{"formula": "FeTaTe3", "sg": "P21/m, #11", "case": "atomically thin sheet, 2 layers", "xc": "BEEF-vdW", "total magnetic moment per atom [Bohr magnetons per atom]": 0.38}
{"formula": "V2SnPt2Se10", "sg": "Cm, #8", "xc": "rVV10", "total magnetic moment per atom [Bohr magnetons per atom]": 0.16}
{"formula": "ReCr2O6(100) surface", "sg": "P42/mnm, #136", "case": "4.5 Å film", "xc": "DFT (r2SCAN)", "total magnetic moment per atom [Bohr magnetons per atom]": 0.78}
{"formula": "RuFeIrSi", "sg": "F-43m", "xc": "DFT (PBEsol)", "total magnetic moment per atom [Bohr magnetons per atom]": 1.03}
{"formula": "UIrSi3", "sg": "I4mm, #107", "xc": "DFT (PBEsol)", "total magnetic moment per atom [Bohr magnetons per atom]": 0.44, "observed": "saturation moment per atom 0.132 μB (single crystal, in a saturating field, along c, 2 K, magnetisation)"}
{"formula": "LaFeIrSi2(100) surface", "sg": "I-4m2, #119", "case": "10.2 Å film", "xc": "DFT (r2SCAN)", "remark": "doubtful", "total magnetic moment per atom [Bohr magnetons per atom]": 0.30}
{"formula": "LiHoSe2", "sg": "R-3m, #166", "xc": "hybrid DFT (HSE06)", "total magnetic moment per atom [Bohr magnetons per atom]": 1.00}
{"formula": "AgCo4MnTe8", "sg": "F-43m, #216", "xc": "DFT (r2SCAN)", "total magnetic moment per atom [Bohr magnetons per atom]": 0.29}
{"formula": "KLiRhF6", "sg": "P312, #149", "xc": "DFT (r2SCAN)", "total magnetic moment per atom [Bohr magnetons per atom]": 0.11}
{"formula": "MnS2", "sg": "P-3m1", "xc": "HSE03", "total magnetic moment per atom [Bohr magnetons per atom]": 1.00}
{"formula": "ErSF", "sg": "P4/nmm, #129", "xc": "DFT (PBEsol)", "remark": "not the ground state", "total magnetic moment per atom [Bohr magnetons per atom]": 0.98}
{"formula": "Co2Pt2Ni5", "sg": "C2/m", "xc": "hybrid DFT (HSE06)", "total magnetic moment per atom [Bohr magnetons per atom]": 1.02}
{"formula": "TaFeAs", "sg": "P-62m, #189", "xc": "DFT (PBEsol)", "total magnetic moment per atom [Bohr magnetons per atom]": 0.16}
{"formula": "hexagonal Gd2O2S", "xc": "DFT (PBEsol)", "total magnetic moment per atom [Bohr magnetons per atom]": 2.80}
{"formula": "LiRaFeF6", "sg": "P312, #149", "xc": "HISS", "total magnetic moment per atom [Bohr magnetons per atom]": 0.56}
{"formula": "Ru2Co(11-20) surface", "sg": "P-6m2, #187", "case": "4.0 Å film", "xc": "HSEsol", "total magnetic moment per atom [Bohr magnetons per atom]": 1.20}
{"formula": "InCrO2(11-20) surface", "sg": "R-3m, #166", "case": "6.0 Å film", "xc": "DFT (PBEsol)", "total magnetic moment per atom [Bohr magnetons per atom]": 0.66}
{"formula": "MnWFeB2", "sg": "Cmmm", "xc": "TM", "total magnetic moment per atom [Bohr magnetons per atom]": 0.52}
{"formula": "Na2Fe2OSe2", "sg": "I4/mmm, #139", "xc": "DFT (r2SCAN)", "total magnetic moment per atom [Bohr magnetons per atom]": 1.14}
{"formula": "RuFeSi(100) surface", "sg": "Cmcm, #63", "case": "3.8 Å film", "xc": "hybrid DFT (HSE06)", "total magnetic moment per atom [Bohr magnetons per atom]": 1.22}
{"formula": "Fe3Al2B2", "sg": "Cmmm", "case": "(100) surface, 4.3 Å film", "xc": "HSE12", "total magnetic moment per atom [Bohr magnetons per atom]": 1.16}
{"formula": "Ti3In2(0001) surface", "sg": "R-3m, #166", "case": "14.6 Å film", "xc": "DFT (PBEsol)", "total magnetic moment per atom [Bohr magnetons per atom]": 0.10}
{"formula": "MnFe2Ga", "sg": "Immm, #71", "xc": "DFT (PBEsol)", "total magnetic moment per atom [Bohr magnetons per atom]": 1.45}
{"formula": "RhMn3Te8", "sg": "R-3m, #166", "xc": "DFT (r2SCAN)", "total magnetic moment per atom [Bohr magnetons per atom]": 0.74}
{"formula": "NiCuF6(11-20) surface", "sg": "R-3, #148", "case": "4.9 Å film", "xc": "DFT (r2SCAN)", "total magnetic moment per atom [Bohr magnetons per atom]": 0.38}
{"formula": "FeRh2Al8", "case": "film with its surfaces parallel to the (001) planes, about 11 Å thick (on the ordered crystal's own axes), with Si for the outermost Al", "xc": "DFT (PBEsol)", "total magnetic moment per atom [Bohr magnetons per atom]": 0.16}
{"formula": "GdOs2Si2(100) surface", "sg": "I4/mmm, #139", "case": "4.1 Å film", "xc": "hybrid DFT (HSE06)", "total magnetic moment per atom [Bohr magnetons per atom]": 1.63}
{"formula": "hexagonal U2N3", "xc": "DFT (LDA)", "total magnetic moment per atom [Bohr magnetons per atom]": 0.56}
{"formula": "Co4PtNi2", "sg": "Cm, #8", "xc": "v2-sregTM", "total magnetic moment per atom [Bohr magnetons per atom]": 1.24}
{"formula": "WCo2Pt(100) surface", "sg": "I-4m2, #119", "case": "3.7 Å film", "xc": "DFT (LDA)", "remark": "doubtful: the result may owe much to the strain of another method's geometry", "total magnetic moment per atom [Bohr magnetons per atom]": 0.71}
{"formula": "CeTiGe", "sg": "I4/mmm", "case": "(100) surface, 8.0 Å film", "xc": "DFT (PBEsol)", "total magnetic moment per atom [Bohr magnetons per atom]": 0.39}
{"formula": "UAsS", "sg": "I4/mmm, #139", "xc": "DFT (LDA)", "total magnetic moment per atom [Bohr magnetons per atom]": 0.64, "observed": "UAsS (P4/nmm): saturation moment per atom 0.39 μB (4.2 K, spontaneous moment from easy-axis magnetisation)"}